First-principles data

* Gd₄SiS₃ (011̄8) (space group #166): r2SCAN surface energy σ 0.7 J m⁻²
* Ir₄Fe₅ (space group #139): r2SCAN C* (CIE L*C*h) 0.0, lightness index L* 85, a* 0.00, b* 0.0, plasma energy (minimum over polarisation directions) 2.34 eV, E_p,mid/E_p,max of the three principal plasma energies 0.93
* Hf₈N₅ (space group #115): r2SCAN ΔE_f -1.5 eV atom⁻¹
* TiHf₃Pb₄O₁₂ (space group #6): MPB, on r²SCAN with the gap of HSE06 smallest centre-to-centre separation of a waveguide pair at λ = 633 nm 792 nm
* MnSbO₄ (space group #14), temperature: 300, mass of: Sb, mass: 180.9: Boltzmann equation in r²SCAN, with Sb's mass set to 180.9 (remark: without scattering by spins) κ_L along b at 300 K (r2SCAN, phonon BTE, modified mass for one element) 15.18 W/(m·K), κ_L along c at 300 K (r2SCAN BTE, mass of one atomic species changed) 16.55 W/(m·K)
* CdCuEr₂ (space group #225): r2SCAN bulk modulus B_0 71 GPa
* Y3Ni2Ge3 (space group Cmcm): r2SCAN bulk modulus B_0 102 GPa
* Pb₃Pa (space group #221): OFR2 density 13.26 g/cm^3, density of states at the Fermi level 0.98 per eV per atom
* Cd2AsI (space group I-42d), temperature: 300: Boltzmann equation in r²SCAN r2SCAN direction-averaged lattice thermal conductivity κ_L at 300 K 0.60 W/(m·K), 300 K lattice thermal conductivity (LTC) in the lowest-κ direction from r2SCAN Boltzmann transport calculations 0.58 W/(m·K), r2SCAN Boltzmann-transport lattice thermal conductivity anisotropy (highest/lowest direction) at 300 K 1.06, ⟨Γ/ω⟩ (phonon BTE, r2SCAN, 300 K) 7.25 %, Wigner coherence term as a fraction of the total lattice thermal conductivity at 300 K (r2SCAN, Boltzmann transport) 19.76 %
* Sn₃Pt₂ (space group #194), gap: HSE06, wavelength: 193, period: 100, width: 30, height: 150: r²SCAN, with independent particles film refractive index at 193 nm 1.41, k_film(193 nm) 2.09
* Rb₂Sn(OH)₆ (rubidium hexahydroxostannate) (space group #148): the Bethe-Salpeter equation (on r²SCAN's bands) BSE-calculated electron–hole binding energy of the lowest-lying spin-singlet exciton 0.910 eV, exciton singlet–triplet splitting 361.9 meV, oscillator strength f of the lowest-energy bright exciton, maximized over light polarization 4.684 per nm³, total oscillator strength of the first bright excitonic transition 1.56 per nm³, energy of the first non-dark singlet exciton relative to the lowest singlet 158 meV, energy of the first bright exciton relative to the lowest singlet exciton 158 meV
* TlPbPS4 (space group Pnma): r²SCAN+rVV10 net magnetization 0.0 μ_B/atom
* moissanite-6H (silicon carbide): Boltzmann equation in r²SCAN Wigner coherence term as a fraction of the total lattice thermal conductivity at 300 K (r2SCAN, Boltzmann transport) 0.20 %, r2SCAN Boltzmann-transport lattice thermal conductivity anisotropy (highest/lowest direction) at 300 K 1.57, 300 K lattice thermal conductivity (LTC) in the lowest-κ direction from r2SCAN Boltzmann transport calculations 267.52 W/(m·K), mean relative phonon linewidth at 300 K (r2SCAN) 0.1 %, r2SCAN direction-averaged lattice thermal conductivity κ_L at 300 K 369.78 W/(m·K) [expt.: thermal conductivity = 4.9 W/(cm K), or 490 W/(m K) (6H, 298 K)]
* Ba3CoTa2O9 (space group P-3m1): r²SCAN+U density 7.87 g/cm^3, signed distance to the hull of all other phases (positive above) -62 meV atom⁻¹
* PaSc3Pd12 (space group P4/mmm): r2SCAN ΔE_f -0.9 eV atom⁻¹
* BeZnTe₂ (space group #115): HSEsol ε(0) 9
* Ta₂Zn₃O₈ (space group #15), gap: G0W0, wavelength: 589, thickness: 500: G0W0 from r²SCAN computed G0W0 band gap used for the scissor correction of the spectrum 5.88 eV [expt.: band gap = 4.5 eV (powder, UV-Vis diffuse reflectance)]
* NiBa₂O₄ (space group #139): r2SCAN density 6.48 g/cm^3, signed distance to the hull of all other phases (positive above) 100 meV atom⁻¹, cohesive energy 4.96 eV atom⁻¹, density of states at the Fermi level 0.65 per eV per atom
* Tl₂Sc₂Y₂O (space group #139): r2SCAN (remark: without scattering by electrons; metallic, and in good metals electrons carry most of the heat; the lattice part leaves out scattering by electrons, so may be too high) phononic thermal conductivity κ_ph parallel to the crystallographic a axis at 300 K from the BTE at the r2SCAN level 8.48 W/(m·K), κ_L along b at 300 K (r2SCAN, phonon BTE) 8.48 W/(m·K), lattice thermal conductivity along the c axis at 300 K (BTE, r2SCAN) 2.64 W/(m·K), isotopically pure average lattice thermal conductivity at 300 K (r2SCAN, BTE) 6.55 W/(m·K), largest principal value of the r2SCAN BTE lattice thermal conductivity tensor at 300 K 8.48 W/(m·K)
* BaSiN2 (space group Cmce): DD-r²SCANH with spin-orbit coupling minimum direct energy gap less the fundamental gap with the dielectric-dependent hybrid DD-r²SCANH 0.17 eV
* Mg₂SnO₄ (magnesium orthostannate) (space group #36), (130) slab: r2SCAN ionization potential 5.7 eV
* HgCu₂GeTe₂S₂ (space group #5): r2SCAN bulk modulus B_0 61 GPa
* In₅Ni₃Y₂ (space group #36): r2SCAN net magnetization 0.0 μ_B/atom
* ZnSiAsP (space group I212121): ensemble Monte Carlo (on r²SCAN's valleys corrected by HSE06) electron drift velocity reduction from E_peak to 2E_peak 9 %, electron peak velocity v_peak 1.14 10⁷ cm/s, field E at which electron v_d reaches 90% of v_max 33 kV/cm, Monte Carlo electron mobility along the field 730 cm²/Vs, mean electron energy ⟨E⟩ (F = 100 kV/cm) 0.216 eV, mean electron velocity over the first 50 nm of travel (E = 100 kV/cm) 1.36 10⁷ cm/s